With HSE06+D3(BJ), we obtain for monoclinic TaF₃Br (space group #12) a formation energy of -2.61 eV/atom. Calculations on HgI2 (space group C2/m) (on the lattice of CdI2) with HSE06+D3(BJ) yield a calculated band gap of 1.91 eV. Experimentally, unstrained HgI2 (P42/nmc) has a band gap of 2.15 eV (298 K). Calculations on tetragonal NiCu₃Al (space group #107) with EAM (force field) (remark: doubtful: it relaxed to a cell whose proportions differ from the given one's by over 8%; without LO-TO splitting) yield a highest zone-center phonon frequency of 267 cm-1. Calculations on cubic Hf₄Ni₇Ge₆ (space group #229) (under an applied pressure of 2.5 GPa) with PBEsol yield a calculated band gap of 0.00 eV. With SOGGA, we obtain for Ru2PdNi3GeSi2 (space group Ama2) (remark: doubtful: it includes the strain energy of another functional's geometry) an energy relative to the Amm2 order with 67% unlike pairs of -1.359 meV/atom. With r2SCAN, we obtain for orthorhombic Pt₅Rh₂Al₇ (space group #65) a formation energy of -1.04 eV/atom. Calculations on monoclinic PdCo₂Sn₄ (space group #12) with MACE-MPA-0 (machine-learned potential) yield a lowest optical phonon at the zone centre (negative if imaginary) of 80.09 cm⁻¹. With HSE06, we obtain for triclinic Zr₂VTe₄ (space group #2) a net magnetic moment of 0.00 μB/atom. Calculations on tetragonal MgMnFe₂N (space group #123) with MACE-MPA-0 (machine-learned potential) (remark: without LO-TO splitting) yield a highest zone-center phonon frequency of 503 cm-1. With GFN1-xTB (tight binding), we obtain for rhombohedral Sn₆GeSi₃ (space group #160) ((0001) in-plane biaxial strain of +3%) an energy relative to the unstrained cell of 15.39 meV/atom and a mean in-plane stress, positive in tension of 2.794 GPa. Calculations on Mn7Si (space group Fm-3m) with PET-OMat-S (machine-learned potential) yield a formation energy of -0.15 eV/atom. With r2SCANh, we obtain for Mg2CdZn2Se5 (space group I-4m2) (+1.2% uniaxial strain along [100]) a calculated band gap of 2.63 eV. With r2SCAN, we obtain for nickelphosphide (Ni₃P) (ε_[001] = -1.2%, uniaxial) a volume of 10.6 Å³/atom. Measurements on unstrained Ni3P (I-4) find a volume of 10.98 Å³/atom (diffraction). With AM05, we obtain for AuZn3 (space group Pmm2) a formation energy of -0.14 eV/atom. In experiments on AuZn3 (Pm-3n), the formation enthalpy is -93.8 kJ/mol, or -0.243 eV/atom (298 K). With PBEsol, we obtain for Co2PtNi (space group P4/mmm) (-0.8% biaxial strain in the (001) plane) a net magnetic moment of 1.14 μB/atom. With AM05, we obtain for Hf2S (space group P63/mmc) (remark: doubtful) a density of states within about 0.2 eV of the Fermi level of 0.467 states/eV per atom.